Calculations on Pd6MnO8 [Fm-3m] with LDA yield a density of states within about 0.4 eV of the Fermi energy of 0.625 states/eV per atom, a spin polarization near the Fermi level of -4.84 % and a maximum local spin moment of 2.460 μ_B.
Calculations on Cs3Cu8Se6 [C2/m] with GGA-PBEsol (remark: doubtful) yield a density of states within about 0.4 eV of the Fermi energy of 0.235 states/eV per atom.
With GFN1-xTB (tight binding), we obtain for Nb₂WMoS₈ [P6̄m2] (uniaxially strained by +0.5% along [112̄0]) (remark: doubtful: it relaxed to a cell whose proportions differ from the given one's by over 8%) a density of states within about 0.4 eV of the Fermi energy of 0.484 states/eV per atom, a strain energy of 0.204 meV atom⁻¹ and a longitudinal stress in uniaxial tension (+) or compression (−) of 0.636 GPa.
With WC, we obtain for Cu₂SSe [P6̄m2] (at 12 GPa) a density of states within about 0.4 eV of the Fermi energy of 0.298 states/eV per atom.
Calculations on MoFeNi2 [Pmmm] (+1% biaxial strain in the (001) plane) with GGA-PBEsol yield a density of states within about 0.4 eV of the Fermi energy of 0.993 states/eV per atom, a maximum local spin moment of 2.266 μ_B, a strain energy of 3.184 meV atom⁻¹ and a mean biaxial stress (tension positive) of 4.575 GPa.
Calculations on Ta₂Ru₂Ni₃Si₈ [R3m] (ε_biax = +1.5% in the (0001) plane, all other strains zero) with GGA-PBEsol yield a density of states within about 0.4 eV of the Fermi energy of 0.484 states/eV per atom, a strain energy of 6.509 meV atom⁻¹ and a mean biaxial stress (tension positive) of 4.696 GPa.
With GGA-PBE, we obtain for Ga₇AlN₆Sb₂ [Pm] a density of states within about 0.4 eV of the Fermi energy of 0.168 states/eV per atom.
Calculations on Nb₅MoC₃N₃ [P3m1] ((0001)-plane biaxial strain: +1.5%) with GGA-PBEsol yield a density of states within about 0.4 eV of the Fermi energy of 0.459 states/eV per atom.
Calculations on Ni₇AuIn₄ [P6̄m2] with r²SCAN yield a density of states within about 0.4 eV of the Fermi energy of 0.641 states/eV per atom.
With WC, we obtain for Co₃NiSi₈ [Pm3̄m] a density of states within about 0.4 eV of the Fermi energy of 0.293 states/eV per atom.
Calculations on dicalcium ruthenate [Cmce] (ε_biax = +2% in the (001) plane, all other strains zero) with GGA-PBEsol yield a density of states within about 0.4 eV of the Fermi energy of 0.412 states/eV per atom, a spin polarization near the Fermi level of -14.02 % and a maximum local spin moment of 0.907 μ_B. When Ca2RuO4 (Pbca) is measured, the ordered moment is 1.3 μB (for Ru, by neutron diffraction, on a powder).
Calculations on Hf3Co4Ni2Si6 [F222] with revTPSS yield a density of states within about 0.4 eV of the Fermi energy of 0.612 states/eV per atom.
With rev-vdW-DF2, we obtain for Sn2CGe [P3m1] a density of states within about 0.4 eV of the Fermi energy of 0.297 states/eV per atom.
Calculations on Cu₄BiAs₃S₄ [Pm] ((001)-plane biaxial strain: +1.6%) with RPBE+D3 (remark: doubtful: the average over energy may be far from the value at the Fermi level itself, and can even change the other way) yield a density of states within about 0.4 eV of the Fermi energy of 0.123 states/eV per atom.
Calculations on HfZrN₂ [C2] (lattice fixed to that of HfNbN₂) with GGA-PBEsol yield a density of states within about 0.4 eV of the Fermi energy of 0.278 states/eV per atom.
Calculations on Ru5Rh [Pmm2] with r²SCAN yield a density of states within about 0.4 eV of the Fermi energy of 0.847 states/eV per atom.
With r²SCAN+rVV10, we obtain for NbW₃Se₈ [P6̄m2] a density of states within about 0.4 eV of the Fermi energy of 0.225 states/eV per atom.
Calculations on Ga₂NAs [P3m1] with GGA-PBE yield a density of states within about 0.4 eV of the Fermi energy of 0.114 states/eV per atom.
Calculations on Nb₂W₂SSe₇ [Pm] ((001)-plane biaxial strain: -1%) with GGA-PBE yield a density of states within about 0.4 eV of the Fermi energy of 0.445 states/eV per atom.
Calculations on HfTa₅C₆ [P3̄m1] with revTPSS yield a density of states within about 0.4 eV of the Fermi energy of 0.293 states/eV per atom.
Calculations on NbSSe [P6̄m2] ((0001)-plane biaxial strain: +1.5%) with vdW-DF2 (remark: doubtful) yield a density of states within about 0.4 eV of the Fermi energy of 0.726 states/eV per atom.
With LDA, we obtain for AgInCr₄Se₈ [F4̄3m] a density of states within about 0.4 eV of the Fermi energy of 0.140 states/eV per atom, a spin polarization near the Fermi level of 60.12 % and a maximum local spin moment of 3.269 μ_B.
Calculations on HfW₃Mo₂N₆ [P3̄m1] with GGA-PBEsol yield a density of states within about 0.4 eV of the Fermi energy of 0.389 states/eV per atom.
Calculations on CrHf₄NbN₆ [P3̄m1] (uniaxially strained by +2.4% along [0001]) with r²SCAN+rVV10 yield a density of states within about 0.4 eV of the Fermi energy of 0.294 states/eV per atom, a spin polarization near the Fermi level of -4.32 % and a maximum local spin moment of 2.345 μ_B.
Calculations on Ti2RuAl3 [I-4m2] (+1.2% biaxial strain in the (001) plane) with GGA-PBEsol yield a density of states within about 0.4 eV of the Fermi energy of 0.556 states/eV per atom, a strain energy of 2.064 meV atom⁻¹ and a mean biaxial stress (tension positive) of 1.972 GPa.
Calculations on NbPt₂Si₃ [Pmc2₁] with rev-vdW-DF2 yield a density of states within about 0.4 eV of the Fermi energy of 0.315 states/eV per atom.
Calculations on Sn₂Si₄C₅Ge [P3m1] ((0001)-plane biaxial strain: -2%) with rev-vdW-DF2 yield a density of states within about 0.4 eV of the Fermi energy of 0.142 states/eV per atom, a strain energy of 14.23 meV atom⁻¹ and a mean biaxial stress (tension positive) of -8.369 GPa.
Calculations on SnSi₂ [C2/m] with r²SCAN yield a density of states within about 0.4 eV of the Fermi energy of 0.113 states/eV per atom.
Calculations on NbW₂ReS₈ [Pmm2] (ε_biax = -2.4% in the (010) plane, all other strains zero) with rev-vdW-DF2 yield a density of states within about 0.4 eV of the Fermi energy of 0.389 states/eV per atom and a mean biaxial stress (tension positive) of -5.495 GPa.
With GGA-PBE, we obtain for Pb₃C₂Ge [Cmc2₁] (at 8 GPa) a density of states within about 0.4 eV of the Fermi energy of 0.319 states/eV per atom.
Calculations on HfZrTa₂Se₈ [P2/m] ((001)-plane biaxial strain: +4.5%) with LDA yield a density of states within about 0.4 eV of the Fermi energy of 0.529 states/eV per atom.
Calculations on Si₃C₂Ge [Cm] with r²SCAN+rVV10 yield a density of states within about 0.4 eV of the Fermi energy of 0.117 states/eV per atom.